Computed values

crystal	space group	system	functional	remark	result	measured
HgAl2Te4	P-42m	-	mBEEF	-	ΔEf -0.49 eV/atom	-
CsGeBiCl6	P312	-	HSE06	-	c33 12.45 GPa; c44 4.89 GPa; isotropic Poisson ratio (VRH) 0.410; isotropic aggregate VP 2.240 km s⁻¹; S-wave velocity of the polycrystalline material 0.875 km s⁻¹; Debye temperature from elastic constants 88.43 K	-
Mg3LaSc2	P4/mmm	-	mBEEF	-	DOS near EF (about ±0.2 eV) 0.981 states/eV per atom	-
La2Lu2SiGeO	Cmmm	-	HSE06	doubtful: it includes the strain energy of another functional's geometry	ΔEf -1.48 eV/atom	-
Sr2Pb3O8	C2/m	-	HSE06	-	calculated density 7.244 g cm⁻³; average nearest-neighbor distance ⟨dNN⟩ 2.206 Å; a 12.07 Å; b 6.704 Å; c lattice constant 5.611 Å; β (conventional cell) 110.9 degrees	-
MnP-type PdSn	-	ε_[100] = +0.75%, uniaxial	r2SCAN	-	volume per atom 19.5 Å³/atom	unstrained PdSn (Pnma): volume 18.74 Å³/atom (diffraction)
Ag2NiAl4	R-3m	-	LAK	-	calculated bandgap 0.00 eV	-
Ni6BBi2	Fm-3m	ε_[110] = -1%, uniaxial	r2SCAN	-	volume per atom 13.0 Å³/atom	-
silicon diselenide (SiSe2)	Ibam	ε_[100] = -0.75%, uniaxial	r2SCAN+D3(BJ)	doubtful: it relaxed to a cell whose proportions differ from the given one's by over 8%	volume per atom 27.9 Å³/atom	unstrained SiSe2 (Ibam): volume 28.25 Å³/atom (diffraction)
CdHg3S4	P-43m	-3% isotropic strain within the (110) plane	Stillinger-Weber (force field)	-	E_strained − E_unstrained 16.26 meV per atom; mean in-plane stress (negative in compression) -3.505 GPa	-
BaCeCo2O6	P4/mmm	-	rev-vdW-DF2	doubtful	largest atomic spin magnetic moment 0.815 μ_B	-
ScBi4Se7	P-3m1	-	vdW-DF3-opt1	-	calculated bandgap 0.00 eV	-